When FeB-type ZrGe(001) is calculated with r2SCAN, the work function is 3.77 eV.
We ran r2SCAN on CsScO2 (space group P63/mmc) and found that its volume is 16.1 Å³ per atom.
When CaFe4B4 (space group P42/n) is calculated with r²SCAN, with faces that a learned potential relaxed and DFT didn't, the E_f (5 nm NP, from slabs relaxed by MLIP, not DFT) is -0.049 eV/atom.
When AgInS2 (space group Pna21) is calculated with HSE06, the computed energy band gap is 1.61 eV. Experimentally, it has a band gap of 1.94 eV (powder, diffuse reflectance).
We ran HSE06 on Li₂CuAlSiS₅ (space group P1) and found that its formation energy is -1.06 eV/atom.
We ran r2SCAN on the (110) surface of Ca3Zn3W2O12 (space group Ia-3d) and found that its surface energy σ is 1.09 J/m2.
When Ba₂Au₇Pb₁₂ (space group P3̄) is calculated with r2SCAN, the theoretical density is 11.67 g/cc, the formation energy with respect to competing phases is 5 meV per atom, the cohesion energy is 3.23 eV/atom and the DOS(EF) is 0.38 per eV per atom.
We ran r²SCAN+rVV10 on the (211) surface of Sr4As2Te (space group I-42d) (remark: perhaps lowered by a distortion) and found that its surface energy σ is 0.77 J/m2.